AK13 run on tin disulfide (R-3m), Mg-for-Sn substitution (site 1 of 2), 1 in 12 finished: calculated largest spacing between adjacent energy levels near the Fermi level = 1.965 eV, calculated highest occupied to lowest unoccupied eigenvalue gap = 0.000 eV; vs measured: undoped SnS2 (P-3m1): optical gap 2.29 eV (300 K, piezoreflectance)